RbCeSe2 (R-3m): theory against experiment

Lattice constant a: calculated: PBEsol 4.328 Å | lab: 4.387 Å (153 K, diffraction); 4.395 Å (alpha-NaFeO2 type delafossite, 300 K, synchrotron x-ray and neutron powder co-refinement)
Volume: calculated: MS1 33.97 Å³/atom; CHGNet 0.3.0 (machine-learned potential) 33.5 Å³/atom; r2SCAN 33.49 Å³/atom; r²SCAN+rVV10 32.91 Å³/atom; PBEsol 31.84 Å³/atom | lab: 32.86 Å³/atom (153 K, diffraction)
Lattice constant c: calculated: PBEsol 23.56 Å | lab: 23.786 Å (alpha-NaFeO2 type delafossite, 300 K, synchrotron x-ray and neutron powder co-refinement); 23.656 Å (153 K, X-ray diffraction)